First-principles data

Mg₅Te₄S (space group I4̄m2) by r2SCAN+rVV10 -> net spin moment 0.0 μ_B/atom
Ta₄₉Si₂₃ (space group P422) by r2SCAN meta-GGA -> bulk elastic modulus 226 GPa
Ti₃C (space group P3̄m1) by DFT (PBEsol) -> E_form -0.5 eV atom⁻¹
Co3Ni2Pd (space group C2/m) by r2SCAN meta-GGA -> largest site-resolved magnetic moment 1.99 μ_B, net magnetization 1.26 T, magnitude of the spin polarisation of the Fermi-level density of states 63 %, E(lowest non-FM order) − E(FM) 15.7 meV per magnetic atom
(010) PbHg₅Cd₁₂Se₆S₁₂ surface (space group Cm) by r2SCAN+rVV10 -> surface energy γ 0.4 J m⁻²
Sc5Pt26Te10 (space group I4) by r2SCAN meta-GGA -> volume 20 Å3/atom
CaGe₃₈TcTe₈Se₃₂ (space group P1) by r2SCAN meta-GGA -> shear modulus G 11 GPa, Young modulus 29 GPa
Pd₅Pb (space group P3̄m1) by r2SCAN meta-GGA -> shear modulus G 34 GPa, Young modulus 96 GPa
LiAgSiTe₃ (space group Cc) by HSE06 hybrid DFT -> theoretical Eg 1.8 eV
Ge₃I₄Br₂ (space group C2/m) by r2SCAN+rVV10 -> shear modulus G 9 GPa, Young modulus 22 GPa
(100) LaBr₂Cl surface (space group P2₁/m) by r2SCAN+rVV10 -> surface energy γ 0.2 J m⁻²
Pd₁₂Cu₆Al (space group R3̄) by r2SCAN meta-GGA -> net spin moment 0.0 μ_B/atom
CsNbTeO6 (space group P312) by r2SCAN meta-GGA -> bulk elastic modulus 53 GPa
Hf4TlGaPbN2 (space group P3m1) by r2SCAN meta-GGA -> shear modulus G 68 GPa, Young modulus 169 GPa
TlTi₄V₂O₄N₄ (space group P2₁) by r2SCAN meta-GGA -> E_form -2.1 eV atom⁻¹
LiInO2 (space group P2) by HSE06 hybrid DFT -> theoretical Eg 3.1 eV [expt.: LiInO2 (tetragonal, I41/amd): band gap 4.0 eV (powder, UV-vis diffuse reflectance)]
(001) Co₃Rh surface (space group C2/m), slab: large by r2SCAN meta-GGA -> r²SCAN adsorption energy of O 0.14 eV
AcRhSi3 (space group I4mm), (112) surface by DFT (PBEsol) -> surface energy γ 1.3 J m⁻²
Li₄La₂BeSiO₈ (space group P4̄2m) by HSE06 hybrid DFT -> E_form -2.8 eV atom⁻¹
(111) pyrochlore Tl₂Mn₂O₇ surface by RPBE -> oxygen adsorption energy calculated with the RPBE functional 2.80 eV
CsAgHg₂Si₂Te₆ (space group P1̄) by r2SCAN+rVV10 -> shear modulus G 6 GPa, Young modulus 16 GPa
Mg5Te4Se (space group R3m) by DD-r2SCANH with spin-orbit coupling -> smallest vertical gap relative to the band gap Eg, both from DD-r2SCANH 1.07 eV
(0001) MnCo₄Pt₃ surface (space group R3̄m), slab: large by learned potential, on a structure that it relaxed and DFT didn't -> MLIP adsorption energy of O (MLIP-relaxed structure, no DFT relaxation) 1.57 eV
2H-BaNiO3 (space group P63/mmc) by r2SCAN+rVV10 -> shear modulus G 33.3 GPa, Young modulus 90.3 GPa